Calculated properties

ordered K<sub>0.5</sub>Na<sub>0.5</sub>F [R-3m] by LDA => calculated electronic band gap 3.62 eV
zinc-blende ZnSe [F-43m], +2.25% uniaxial strain along [110] by mBEEF => calculated electronic band gap 1.89 eV [lab value: unstrained ZnSe (F-43m): band gap 2.8 eV (bulk)]
SrCO3 [Imm2], on the lattice of BaCO3 by DSH => calculated electronic band gap 8.24 eV
Rb<sub>2</sub>AsOF<sub>5</sub> [I4mm], +0.5% biaxial strain in the (110) plane by HISS => calculated electronic band gap 6.52 eV
ordered Si<sub>0.5</sub>Ge<sub>0.5</sub> [P-6m2], +2.4% shear strain between [0001] and [11-20] by LDA => calculated electronic band gap 0.26 eV [lab value: Si0.5Ge0.5 (alloy, amorphous): optical gap 1.43 eV (film, hydrogenated a-Si,Ge:H, about 50 at.% Ge, magnetron sputtered, Tauc plot)]
YInO3 [Pnma] by HSE06 => calculated electronic band gap 4.28 eV [lab value: YInO3 (P63cm): band gap 3.8 eV (powder, diffuse reflectance edge)]
Rb2SrCdCl6 [Fm-3m] by r2SCAN => calculated electronic band gap 4.94 eV
HfPt<sub>8</sub> [I4/mmm] by HISS => calculated electronic band gap 0.00 eV
Nb<sub>4</sub>AuZnC<sub>2</sub> [P-6m2], on the lattice of Nb4AuAlC2 by TPSS => calculated electronic band gap 0.00 eV
Cs<sub>2</sub>KZrOH<sub>5</sub> [I4mm], +0.5% uniaxial strain along [100] by DD-RSH-CAM+SOC => calculated electronic band gap 4.73 eV
Ba2HfZrO6 [P4/mmm] by mBJ => calculated electronic band gap 4.46 eV
Al<sub>4</sub>NP<sub>2</sub>As [P-4m2] by HSE06 => calculated electronic band gap 1.68 eV
Al<sub>2</sub>LaPtGa [I4mm] by PBEsol => calculated electronic band gap 0.00 eV
NaLi2Zr3Rh3Sn3 [Imm2], at 6 GPa by r²SCAN+rVV10+SOC => calculated electronic band gap 1.55 eV
ZrSe2 [R-3m] by HSE06 => calculated electronic band gap 0.89 eV [lab value: ZrSe2 (P-3m1): band gap 1.12 eV (single crystal, optical absorption)]
TiNb<sub>3</sub>Pd<sub>8</sub> [Immm] by PBEsol => calculated electronic band gap 0.00 eV
Ca<sub>2</sub>AgAuP<sub>2</sub> [C2/m] by LDA => calculated electronic band gap 0.00 eV
Sr<sub>4</sub>Cd [Pm-3m] by PBEsol => calculated electronic band gap 0.00 eV
BaMnRhP2 [I-4m2] by LDA => calculated electronic band gap 0.00 eV
L10 CoFe [P4/mmm] by HSE06 => calculated electronic band gap 0.00 eV [lab value: CoFe (phase not stated): band gap 0 eV (metallic, no gap)]
HfZrMn4 [F-43m] by r²SCAN-L => calculated electronic band gap 0.00 eV
NbTe4W [Cm] by r²SCAN+rVV10 => calculated electronic band gap 0.00 eV
RbNaLi<sub>2</sub>Te<sub>2</sub> [P4mm] by AM05 => calculated electronic band gap 1.92 eV
GaAl<sub>4</sub>As<sub>4</sub>Bi [I-4m2] by evGW0@PBEsol => calculated electronic band gap 1.22 eV